DFT results

spinel CuCr2Se4; GGA-PBE; volume: 20.1 Å³/atom [expt.: volume = 19.72 Å³/atom (293 K, diffraction)]
YNi2Si2 [I4/mmm, tetragonal], +0.75% biaxial strain in the (001) plane; GGA-PBEsol; volume: 14.7 Å³/atom [expt.: unstrained YNi2Si2 (I4/mmm): volume = 14.97 Å³/atom (diffraction)]
HfPbCSn [P3m1]; r2SCAN meta-GGA; volume: 21.7 Å³/atom
HfTiS4 [P-3m1, trigonal], -1% biaxial strain in the (0001) plane; optB88-vdW; volume: 20.6 Å³/atom
NbWMo2S8 [Cm, monoclinic]; PBE+D3(BJ); volume: 17.3 Å³/atom
Ge7Si [Pmm2, orthorhombic], +1.5% biaxial strain in the (100) plane; GGA-PBE; volume: 24.2 Å³/atom
beta-Sn [I41/amd], +3% biaxial strain in the (001) plane; GGA-PBEsol; volume: 27.8 Å³/atom [expt.: unstrained Sn (I41/amd): volume = 27.05 Å³/atom (diffraction)]
CSi7 [R3m, rhombohedral]; PET-OMat-S (machine-learned potential); volume: 17.8 Å³/atom
Cd5S2SeTe2 [I-4m2, tetragonal], +1.2% uniaxial strain along [001]; GGA-PBE; volume: 30.8 Å³/atom
Te [Pm-3m, cubic], -1.5% biaxial strain in the (110) plane; MACE-MPA-0 (machine-learned potential); volume: 32.3 Å³/atom [expt.: unstrained Te (P3121): volume = 34.00 Å³/atom (diffraction)]
PtNi3Al4 [Pm, monoclinic]; SevenNet-0 (machine-learned potential); volume: 12.9 Å³/atom
Co2GaAl [P4/mmm, tetragonal], -0.8% biaxial strain in the (100) plane; optB88-vdW; volume: 11.7 Å³/atom
Hf3TaTi2N6 [C2/m, monoclinic], -4.5% biaxial strain in the (001) plane; GGA-PBEsol; volume: 10.0 Å³/atom
GaAlBN3 [P63mc, hexagonal]; PBE+D3(BJ); volume: 13.4 Å³/atom
19H-SiC, +1.5% biaxial strain in the (11-20) plane; CHGNet 0.3.0+D3(BJ) (machine-learned potential); volume: 10.4 Å³/atom [expt.: unstrained SiC (P3m1): volume = 10.34 Å³/atom (diffraction)]
NaCoCrF6 [P42nm, tetragonal]; PBE+U; volume: 12.6 Å³/atom